Calculated properties

Formula	Space group	System	Theory	Remark	Result	measured
SrB2C2	I4/mcm	600 K	DFT-r2SCAN	-	lattice thermal conductivity (k_L) 19 W m⁻¹ K⁻¹; phonon thermal conductivity of the isotopically pure crystal 20 W m⁻¹ K⁻¹; κ_lat (grain size 100 nm) 15 W m⁻¹ K⁻¹; lattice heat diffusivity 6.5 mm²/s; C_V per unit volume 2.86 MJ/(m³ K); anharmonic phonon line width in % of frequency (heat-capacity-weighted average) 1.6	-
Cu2ZnSnSeS3	P1	holes	r2SCAN with spin–orbit coupling	The undoped crystal's own electrons and holes change the coefficient by 10 μV/K or more up to 10¹⁹ per cm³ at 600 K and up to 10¹⁹ at 900 K, and the second set's often at heavier doping and lower temperature too. Those values, of which some even have their sign reversed, hang on the gap, and on giving electrons and holes the same relaxation time. r2SCAN usually makes a gap too narrow. HSE06 gives these bands a gap of 1.16 eV	Seebeck coefficient at 900 K and a carrier concentration of 1e+18 cm⁻³ -111 μV/K; Seebeck coefficient at 900 K and a carrier concentration of 1e+19 cm⁻³ 161 μV/K; Seebeck coefficient at 900 K and a carrier concentration of 1e+20 cm⁻³ 340 μV/K; Seebeck coefficient at 900 K and a carrier concentration of 1e+21 cm⁻³ 170 μV/K	-
weberite-type Dy3TaO7	C222_1	-	DFT-r2SCAN	-	ω_max 893 cm-1; highest Γ-point LO phonon wavenumber 893 cm-1; mean vibrational frequency 326 cm-1; Debye temp. (from avg. phonon frequency) 626 K; widest phononic band gap 51 cm-1; zero-point vibrational energy 60.7 meV/atom	-
Hg3AsSe4I	P6_3mc	-	r2SCAN+rVV10	-	square root of the c-axis mean-square displacement (MSD) of Hg at 298 K 0.230 Å; √⟨u_⊥c²⟩ of Hg at 298 K 0.146 Å; square root of the c-axis mean-square displacement (MSD) of As at 298 K 0.142 Å; √⟨u_⊥c²⟩ of As at 298 K 0.125 Å; square root of the c-axis mean-square displacement (MSD) of Se at 298 K 0.155 Å; √⟨u_⊥c²⟩ of Se at 298 K 0.127 Å	-
rhombohedral As	-	electrons	HSE06 with spin–orbit coupling	-	Seebeck coefficient at 900 K and a carrier concentration of 1e+18 cm⁻³ 14 μV/K; Seebeck coefficient at 900 K and a carrier concentration of 1e+19 cm⁻³ 14 μV/K; Seebeck coefficient at 900 K and a carrier concentration of 1e+20 cm⁻³ 10 μV/K; Seebeck coefficient at 900 K and a carrier concentration of 1e+21 cm⁻³ -61 μV/K	-
CsVBr3	P6_3/mmc	-	r2SCAN+U+rVV10	-	square root of the per-axis mean-square displacement (MSD) of Cs at 0 K 0.052 Å; square root of the per-axis mean-square displacement (MSD) of V at 0 K 0.048 Å; square root of the per-axis mean-square displacement (MSD) of Br at 0 K 0.050 Å	-
CsDyS2	P6_3/mmc	electrons	r2SCAN with spin–orbit coupling	-	Seebeck coefficient at 300 K and a carrier concentration of 1e+18 cm⁻³ -516 μV/K; Seebeck coefficient at 300 K and a carrier concentration of 1e+19 cm⁻³ -319 μV/K; Seebeck coefficient at 300 K and a carrier concentration of 1e+20 cm⁻³ -141 μV/K; Seebeck coefficient at 300 K and a carrier concentration of 1e+21 cm⁻³ -33 μV/K	-
zinc blende MgTe	-	-	r2SCAN+rVV10	-	phonon free energy at 50 K 29 meV/atom; phonon free energy at 100 K 23 meV/atom; phonon free energy at 200 K -1 meV/atom; phonon free energy at 298 K -35 meV/atom; phonon free energy at 600 K -182 meV/atom; phonon free energy at 1000 K -437 meV/atom	-
BaTi2O5	C2/m	-	DFT-r2SCAN	-	average volume per atom 13 A^3/atom	volume 12.68 Å³/atom (diffraction)
Na3Tl3CaI8	R-3m	-	r2SCAN+rVV10	-	square root of the per-axis mean-square displacement (MSD) of Na at 0 K 0.080 Å; square root of the per-axis mean-square displacement (MSD) of Tl at 0 K 0.049 Å; square root of the per-axis mean-square displacement (MSD) of Ca at 0 K 0.060 Å; square root of the per-axis mean-square displacement (MSD) of I at 0 K 0.051 Å	-
V3Mo(PO4)6	P1	-	r2SCAN+U and HSE06	signs depend on the cell's orientation	e11 coefficient -0.06 C/m2; e12 coefficient -0.07 C/m2; e13 coefficient -0.01 C/m2; e14 coefficient -0.06 C/m2; e15 coefficient 0.11 C/m2; e16 coefficient 0.13 C/m2	-
Pd(NO3)2	P2_1/c	electrons	HSE06 with spin–orbit coupling	The electrons are so heavy that they may hop rather than move in bands, which the calculation assumes	Seebeck coefficient at 600 K and a carrier concentration of 1e+18 cm⁻³ -844 μV/K; Seebeck coefficient at 600 K and a carrier concentration of 1e+19 cm⁻³ -645 μV/K; Seebeck coefficient at 600 K and a carrier concentration of 1e+20 cm⁻³ -446 μV/K; Seebeck coefficient at 600 K and a carrier concentration of 1e+21 cm⁻³ -246 μV/K	-
Ga2Te2S	Cc	300 K	r2SCAN+rVV10	-	ω at 50% κ_ph accumulation (100 nm grains) 42 cm-1; ω at 90% κ_ph accumulation (100 nm grains) 77 cm-1	-
CaLaPt2	Amm2	-	PBEsol with spin–orbit coupling	-	energy of the highest-frequency phonon mode 26 meV	-
CeAgGe	P63mc	at 300 K	DFT-r2SCAN	-	κ_L along a 3.0 W m⁻¹ K⁻¹; phonon thermal conductivity along b 3.0 W m⁻¹ K⁻¹; κ_lat (c axis) 2.8 W m⁻¹ K⁻¹	-
Bi2Te3	Fmm2	holes	HSE06 with spin–orbit coupling	-	Seebeck coefficient at 300 K and a carrier concentration of 1e+18 cm⁻³ 172 μV/K; Seebeck coefficient at 300 K and a carrier concentration of 1e+19 cm⁻³ 338 μV/K; Seebeck coefficient at 300 K and a carrier concentration of 1e+20 cm⁻³ 168 μV/K; Seebeck coefficient at 300 K and a carrier concentration of 1e+21 cm⁻³ 39 μV/K	-
K4UO2(PO4)2	P4_2/nmc	-	DFT-r2SCAN	-	square root of the per-axis mean-square displacement (MSD) of K at 298 K 0.145 Å; square root of the per-axis mean-square displacement (MSD) of U at 298 K 0.073 Å; square root of the per-axis mean-square displacement (MSD) of P at 298 K 0.095 Å; square root of the per-axis mean-square displacement (MSD) of O at 298 K 0.138 Å	-
LuNi2Al3	P6/mmm	-	DFT-r2SCAN	-	bulk resistivity at room temperature 14 μΩ·cm	-
Bi2TiO5	Cmc2_1	electrons	r2SCAN with spin–orbit coupling	-	Seebeck coefficient at 900 K and a carrier concentration of 1e+18 cm⁻³ -612 μV/K; Seebeck coefficient at 900 K and a carrier concentration of 1e+19 cm⁻³ -415 μV/K; Seebeck coefficient at 900 K and a carrier concentration of 1e+20 cm⁻³ -225 μV/K; Seebeck coefficient at 900 K and a carrier concentration of 1e+21 cm⁻³ -80 μV/K	-
Pt2TiS6	C2/m	-	r2SCAN+rVV10	has imaginary modes; without LO-TO splitting	highest Γ-point phonon frequency 359 cm-1	-
KNdS2	R-3m	600 K	r2SCAN+rVV10	-	median free path of the heat carriers 10 nm; median v_g (heat carriers) 2.3 km/s; median heat-carrier lifetime 4.5 ps	-
K3NpO4(OH)2·2H2O	P2_1/c	-	DFT-r2SCAN	-	u_rms(K) along a at 298 K 0.145 Å; root-mean-square displacement of potassium atoms along b at 298 K 0.139 Å; square root of the c-axis mean-square displacement (MSD) of K at 298 K 0.131 Å; u_rms(Np) along a at 298 K 0.103 Å; root-mean-square displacement of neptunium atoms along b at 298 K 0.094 Å; square root of the c-axis mean-square displacement (MSD) of Np at 298 K 0.096 Å	-
Cr2WF8	P-1	-	DFT-HSE06	-	high-frequency dielectric constant ε_∞ 2.59; real part of the refractive index 1.61; n_max − n_min 0.066; reflectivity below the band gap 0.055; clamped-ion polarisability 11.8 Å³ per formula unit	-
ZnGa2Se2S2	P1	-	DFT-r2SCAN	-	powder SHG coefficient 21.0 pm/V; maximum second-order NLO coefficient d for co-polarized fundamental and SH waves 31.5 pm/V; Miller coefficient 0.157 pm/V	-
CaRhIn	Pnma	-	DFT-r2SCAN	-	average linear thermal expansivity at T = 300 K 12.6 ppm/°C; linear thermal expansivity α averaged over the range 300–1000 K 13.0 ppm/°C; full-QHA average linear expansion coefficient α at 300 K 13.5 ppm/°C; electronic contribution to the thermal expansion coefficient 0.1 ppm/°C; Grüneisen parameter γ at 300 K 1.53; thermal pressure coefficient at 300 K 2.8 MPa/K	-
BaCrTeO6	C2	-	DFT-r2SCAN	-	Ba-projected ⟨ω_ph⟩ 91 cm-1; Cr-projected ⟨ω_ph⟩ 334 cm-1; Te-projected ⟨ω_ph⟩ 243 cm-1; O-projected ⟨ω_ph⟩ 451 cm-1	-
ZrSnF6	P2/c	holes	HSE06 with spin–orbit coupling	-	Seebeck coefficient at 300 K and a carrier concentration of 1e+18 cm⁻³ 553 μV/K; Seebeck coefficient at 300 K and a carrier concentration of 1e+19 cm⁻³ 357 μV/K; Seebeck coefficient at 300 K and a carrier concentration of 1e+20 cm⁻³ 177 μV/K; Seebeck coefficient at 300 K and a carrier concentration of 1e+21 cm⁻³ 79 μV/K	-
CrPSe2S2	C2/m	-	DFT-HSE06	-	high-frequency dielectric constant ε_∞ 6.83; real part of the refractive index 2.61; n_max − n_min 0.709; reflectivity below the band gap 0.199; clamped-ion polarisability 20.7 Å³ per formula unit	-
cotunnite-type SrH2	Pnma	-	DFT-r2SCAN	-	ω_max 1118 cm-1; highest Γ-point LO phonon wavenumber 1118 cm-1; mean vibrational frequency 575 cm-1; Debye temp. (from avg. phonon frequency) 1102 K; widest phononic band gap 375 cm-1; zero-point vibrational energy 106.8 meV/atom	-
Zr6CuTe2	P-62m	-	DFT-r2SCAN	-	energy below which phonons contribute half of the electrical resistivity at 77 K 16 meV	-
β-MoGe2	I4/mmm	-	DFT-r2SCAN	-	zero-point volume expansion 0.41 % of volume; volume V at T = 300 K 15.19 A^3/atom; crystal density (300 K) 8.79 g/cm3; static bulk modulus 176 GPa; bulk modulus at 0 K 173 GPa; bulk modulus at 300 K 169 GPa	density 8.91 g/cm³ (β, MoSi2 type, X-ray); MoGe2 (Pnma): volume 15.65 Å³/atom (diffraction)
CsAuCl4	C2/c	-	r2SCAN with spin–orbit coupling	-	intrinsic thermopower along the most conductive direction at 900 K -540 μV/K; S (undoped, second-best conducting axis, 900 K) 233 μV/K; S (undoped, third-best conducting axis, 900 K) 566 μV/K	-